{"compound": "NbSiC2", "space_group": "P-4m2", "method": "r²SCAN", "theoretical density [g/cm3]": 4.863, "mean NN distance [Å]": 1.967, "lattice constant a [Å]": 3.209, "c [Å]": 4.808, "mean Nb-site bond distance (CN = 4) [Å]": 2.090}
{"compound": "tetragonal ScAu₂", "space_group": "I4/mmm, tetragonal", "experimental value": "a = 3.508, c = 8.725 Å (MoSi2 type)", "method": "GGA-PBEsol", "theoretical density [g/cm3]": 13.62, "mean NN distance [Å]": 2.850, "lattice constant a [Å]": 3.508, "c [Å]": 8.693, "mean Au-site bond distance (CN = 10) [Å]": 2.881}
{"compound": "B2 YAu", "space_group": "Pm-3m", "method": "GGA-PBEsol", "theoretical density [g/cm3]": 10.63, "mean NN distance [Å]": 3.072, "average distance from Au to its 8 nearest neighbors [Å]": 3.072}
{"compound": "tetragonal HfTaC₂", "space_group": "P4/mmm, tetragonal", "system": "superlattice with a 1 + 1 repeat", "experimental value": "Ta0.5Hf0.5C (alloy, rock salt, Fm-3m): density 13.6 g/cm³ (X-ray diffraction)", "method": "GGA-PBEsol", "theoretical density [g/cm3]": 13.84, "mean NN distance [Å]": 2.254, "lattice constant a [Å]": 3.195, "c [Å]": 4.509, "average distance from Ta to its 6 nearest neighbors [Å]": 2.258, "average distance from Hf to its 6 nearest neighbors [Å]": 2.258}
{"compound": "InBPSb", "space_group": "P3m1", "method": "GGA-PBEsol", "theoretical density [g/cm3]": 5.399, "mean NN distance [Å]": 2.197, "lattice constant a [Å]": 3.872, "c [Å]": 6.593, "mean In-site bond distance (CN = 3) [Å]": 2.482}
{"compound": "CsCl-type AuMg", "experimental value": "a = 3.266 Å (CsCl type (B2))", "method": "GGA-PBEsol", "theoretical density [g/cm3]": 10.63, "mean NN distance [Å]": 2.821, "lattice constant a [Å]": 3.257, "mean Mg-site bond distance (CN = 8) [Å]": 2.821}
{"compound": "Ni3RhAl4", "space_group": "Im-3m", "method": "GGA-PBEsol", "theoretical density [g/cm3]": 6.589, "mean NN distance [Å]": 2.511, "lattice constant a [Å]": 5.799, "average distance from Ni to its 8 nearest neighbors [Å]": 2.511, "average distance from Rh to its 8 nearest neighbors [Å]": 2.511}
{"compound": "LiI", "space_group": "Fm-3m", "system": "+0.75% biaxial strain in the (001) plane", "experimental value": "unstrained LiI (Fm-3m): density 4.1 g/cm³", "method": "GGA-PBEsol", "theoretical density [g/cm3]": 4.278, "mean NN distance [Å]": 2.938, "shortest I–neighbor distance in the first coordination shell [Å]": 2.938, "d_max from I to its first coordination shell [Å]": 2.973, "strain perpendicular to the (001) plane [%]": -0.439}
{"compound": "tetragonal In₂Ni", "space_group": "I4/mcm, tetragonal", "method": "GGA-PBEsol", "theoretical density [g/cm3]": 8.833, "mean NN distance [Å]": 2.701, "lattice constant a [Å]": 6.339, "c [Å]": 5.395, "mean In-site bond distance (CN = 15) [Å]": 3.145}
{"compound": "tetragonal Ag₂BrCl", "space_group": "P4/mmm, tetragonal", "method": "GGA-PBEsol", "theoretical density [g/cm3]": 6.376, "mean NN distance [Å]": 2.772, "average distance from Cl to its 6 nearest neighbors [Å]": 2.783, "average distance from Br to its 6 nearest neighbors [Å]": 2.783}
{"compound": "tetragonal NiOsAl₂", "space_group": "P4/mmm, tetragonal", "method": "GGA-PBEsol", "theoretical density [g/cm3]": 9.924, "mean NN distance [Å]": 2.545, "average distance from Os to its 8 nearest neighbors [Å]": 2.545, "average distance from Ni to its 8 nearest neighbors [Å]": 2.545}
{"compound": "NiAs-type PtSb", "space_group": "P6₃/mmc, hexagonal", "experimental value": "a = 4.132, c = 5.483 Å", "method": "GGA-PBEsol", "theoretical density [g/cm3]": 12.79, "mean NN distance [Å]": 2.749, "lattice constant a [Å]": 4.172, "c [Å]": 5.459, "mean Pt-site bond distance (CN = 8) [Å]": 2.759}
{"compound": "tetragonal AgReO₄", "space_group": "I4₁/a, tetragonal", "experimental value": "density 7.05 g/cm³ (298 K), a = 5.36 Å (tetragonal)", "method": "r²SCAN", "theoretical density [g/cm3]": 7.154, "lattice constant a [Å]": 5.359, "c [Å]": 11.57, "mean Ag-site bond distance (CN = 8) [Å]": 2.554}
{"compound": "trigonal YScGaN₃", "space_group": "P3m1, trigonal", "method": "GGA-PBEsol", "theoretical density [g/cm3]": 5.860, "mean NN distance [Å]": 2.239, "lattice constant a [Å]": 3.233, "c [Å]": 7.690, "mean Ga-site bond distance (CN = 6) [Å]": 2.200}
{"compound": "trigonal PbGaSnH", "space_group": "P3m1, trigonal", "method": "GGA-PBEsol", "theoretical density [g/cm3]": 8.063, "mean NN distance [Å]": 2.170, "lattice constant a [Å]": 4.440, "c [Å]": 4.785, "mean Pb-site bond distance (CN = 3) [Å]": 2.566}
{"compound": "tetragonal Cs₂ClF", "space_group": "P4/mmm, tetragonal", "method": "GGA-PBEsol", "theoretical density [g/cm3]": 3.780, "mean NN distance [Å]": 3.276, "average distance from F to its 6 nearest neighbors [Å]": 3.276, "average distance from Cl to its 6 nearest neighbors [Å]": 3.276}
{"compound": "L12 ScPt3", "space_group": "Pm-3m", "system": "+3% uniaxial strain along [001]", "method": "GGA-PBEsol", "theoretical density [g/cm3]": 16.77, "mean NN distance [Å]": 2.768, "shortest Pt–neighbor distance in the first coordination shell [Å]": 2.768, "d_max from Pt to its first coordination shell [Å]": 2.824, "⟨ε⊥⟩ [%]": -0.957}
{"compound": "cubic SrH₂", "space_group": "Fm3̄m, cubic", "experimental value": "SrH2 (distorted PbCl2 type, Pnma): density 3.27 g/cm³", "method": "GGA-PBEsol", "theoretical density [g/cm3]": 3.054, "mean NN distance [Å]": 2.511, "lattice constant a [Å]": 5.798, "mean H-site bond distance (CN = 4) [Å]": 2.511}
{"compound": "cubic Al", "space_group": "Fm3̄m, cubic", "experimental value": "density 2.7 g/cm³ (cubic, 293 K), a = 4.05 Å (99.971% purity)", "method": "GGA-PBEsol", "theoretical density [g/cm3]": 2.777, "mean NN distance [Å]": 2.836, "lattice constant a [Å]": 4.011, "mean Al-site bond distance (CN = 12) [Å]": 2.836}
{"compound": "fcc Cu", "system": "-0.75% (001) biaxial strain", "experimental value": "unstrained Cu (cubic, Fm-3m): density 8.96 g/cm³ (298 K)", "method": "GGA-PBEsol", "theoretical density [g/cm3]": 9.385, "mean NN distance [Å]": 2.500, "shortest Cu–neighbor distance in the first coordination shell [Å]": 2.500, "d_max from Cu to its first coordination shell [Å]": 2.522, "strain perpendicular to the (001) plane [%]": 0.994}
{"compound": "monoclinic Cd₄TeS₃", "space_group": "Cm, monoclinic", "method": "GGA-PBEsol", "theoretical density [g/cm3]": 5.185, "mean NN distance [Å]": 2.564, "lattice constant a [Å]": 15.66, "lattice parameter b [Å]": 4.250, "c [Å]": 7.325, "cell angle beta (conventional cell) [deg]": 117.8}
{"compound": "MoTaNbC3", "space_group": "I4mm", "method": "GGA-PBEsol", "theoretical density [g/cm3]": 10.48, "mean NN distance [Å]": 2.179, "lattice constant a [Å]": 3.117, "c [Å]": 13.23, "mean Mo-site bond distance (CN = 6) [Å]": 2.207}
{"compound": "Ba3Sr5", "space_group": "I4/mmm", "method": "r²SCAN", "theoretical density [g/cm3]": 2.915, "mean NN distance [Å]": 4.391, "lattice constant a [Å]": 8.782, "c [Å]": 12.56, "average distance from Sr to its 12 nearest neighbors [Å]": 4.407, "average distance from Ba to its 12 nearest neighbors [Å]": 4.407}
{"compound": "cubic TiBr₂", "space_group": "Fm3̄m, cubic", "experimental value": "TiBr2 (CdI2 type, P-3m1): density 4.66 g/cm³ (X-ray diffraction)", "method": "GGA-PBEsol", "theoretical density [g/cm3]": 4.989, "mean NN distance [Å]": 2.821, "lattice constant a [Å]": 6.515, "mean Br-site bond distance (CN = 4) [Å]": 2.821}
{"compound": "monoclinic Cu₃AlIn₂O₆", "space_group": "C2/m, monoclinic", "method": "GGA-PBEsol", "theoretical density [g/cm3]": 6.091, "mean NN distance [Å]": 1.899, "lattice constant a [Å]": 5.466, "lattice parameter b [Å]": 9.486, "c [Å]": 6.005, "cell angle beta (conventional cell) [deg]": 107.9}
{"compound": "orthorhombic SnHfO₄", "space_group": "Cmmm, orthorhombic", "method": "GGA-PBEsol", "theoretical density [g/cm3]": 8.084, "mean NN distance [Å]": 2.075, "lattice constant a [Å]": 6.780, "lattice parameter b [Å]": 6.835, "c [Å]": 3.202, "mean Hf-site bond distance (CN = 6) [Å]": 2.079}
{"compound": "cubic NbCu₂Al", "space_group": "Fm3̄m, cubic", "method": "GGA-PBEsol", "theoretical density [g/cm3]": 7.438, "mean NN distance [Å]": 2.616, "lattice constant a [Å]": 6.042, "mean Cu-site bond distance (CN = 8) [Å]": 2.616}
{"compound": "tetragonal GaAl₂N₃", "space_group": "I4̄m2, tetragonal", "method": "GGA-PBEsol", "theoretical density [g/cm3]": 4.258, "mean NN distance [Å]": 1.903, "lattice constant a [Å]": 3.127, "c [Å]": 13.21, "mean N-site bond distance (CN = 4) [Å]": 1.913}
{"compound": "clausthalite (PbSe)", "system": "-3% uniaxial deformation along [001]", "experimental value": "unstrained PbSe (rock salt, Fm-3m): density 8.3 g/cm³ (300 K)", "method": "GGA-PBEsol", "theoretical density [g/cm3]": 8.579, "mean NN distance [Å]": 2.960, "shortest Pb–neighbor distance in the first coordination shell [Å]": 2.960, "d_max from Pb to its first coordination shell [Å]": 3.059, "⟨ε⊥⟩ [%]": 0.227}
{"compound": "tetragonal NbRuGa₂", "space_group": "I4̄m2, tetragonal", "method": "GGA-PBEsol", "theoretical density [g/cm3]": 9.301, "mean NN distance [Å]": 2.737, "lattice constant a [Å]": 3.871, "c [Å]": 7.947, "mean Ga-site bond distance (CN = 12) [Å]": 2.761}
{"compound": "wurtzite InSb", "system": "starting from the wurtzite structure", "experimental value": "InSb (P63mc): a = 4.571, c = 7.522 Å (nanostructure, X-ray diffraction); InSb (zincblende, F-43m): density 5.8 g/cm³ (300 K)", "method": "GGA-PBEsol", "theoretical density [g/cm3]": 5.668, "mean NN distance [Å]": 2.821, "lattice constant a [Å]": 4.599, "c [Å]": 7.567, "minimum distance from In to any other atom [Å]": 2.821}
{"compound": "hexagonal Ta₂WN₃", "space_group": "P6̄, hexagonal", "method": "GGA-PBEsol", "theoretical density [g/cm3]": 14.74, "mean NN distance [Å]": 2.064, "lattice constant a [Å]": 5.147, "c [Å]": 2.886, "mean W-site bond distance (CN = 6) [Å]": 2.134}